Computed values

Compound	Space group	System	Method	Remark	Result	expt.
lead platinum sulfide (PbPt₂S₃)	P4₁2₁2, tetragonal	(1 0 2) facet	r2SCAN	may be polar	surface energy per unit area 0.71 J m⁻²	-
In₄Se₂Te	Pnnm, orthorhombic	-	r2SCAN+rVV10	without scattering by electrons	lattice thermal conductivity along the a axis at 300 K from the Boltzmann transport equation with r2SCAN 0.44 W m⁻¹ K⁻¹; b-axis κl at T = 300 K obtained by solving the BTE with the r²SCAN functional 0.59 W m⁻¹ K⁻¹; c-axis κ_lat at 300 K from first-principles Boltzmann transport (r²SCAN) 1.07 W m⁻¹ K⁻¹; direction-averaged phonon thermal conductivity of the isotopically pure crystal at 300 K from the Boltzmann transport equation with r2SCAN 0.70 W m⁻¹ K⁻¹; max. principal κL (300 K, BTE, r2SCAN) 1.07 W m⁻¹ K⁻¹	-
ClRhS	P3̄m1, trigonal	-	HSE06	-	calculated smallest valence-to-conduction band separation at the same k-point 2.46 eV	-
scandium antimonide	F4̄3m, cubic	-	HSE06+D3	-	calculated smallest valence-to-conduction band separation at the same k-point 2.09 eV; calculated band gap with SOC 1.92 eV; density ρ 4.07 g/cm3; energy relative to the most stable decomposition products 694 meV per atom	-
CrGeTaN4	P4122	-	r2SCAN	-	bulk modulus 249 GPa	-
lithium zinc aluminum sulfide (LiZnAlS₃)	Cc, monoclinic	-	TASK	-	calculated min. direct gap minus Eg (TASK mGGA) 0.13 eV	-
BiCa₈Li₂Na₂O₄Sb₃	Pmmm, orthorhombic	-	r2SCAN+rVV10	-	net magnetic moment μ 0.00 μB per atom	-
IK₇Pd₆Se₁₂	R3m, rhombohedral	-	r2SCAN	-	V/N 28.2 Å^3/atom	-
vanadium iron silicide (V₆FeSi)	Pm3̄, cubic	-	r2SCAN	-	V/N 12.6 Å^3/atom	-
Bi2SnS4	Pnma	gap: HSE06	r2SCAN with the gap of HSE06, with independent particles	-	thickness giving an optical density (OD) of 3 at a wavelength of 193 nm 52 nm; refractive index n of the film at 193 nm 1.14; thin-film extinction coefficient (k) at λ = 193 nm 2.15	-
lithium zinc oxide (Li₂Zn₄O₅)	I4̄, tetragonal	-	r2SCAN	-	density ρ 4.95 g/cm3; energy relative to the most stable decomposition products 31 meV per atom; cohesive energy 3.82 eV atom⁻¹	-
iron diboride	Pmmn, orthorhombic	-	PBEsol	-	V/N 7.5 Å^3/atom	FeB2 (P6/mmm): volume 8.12 Å³/atom (diffraction)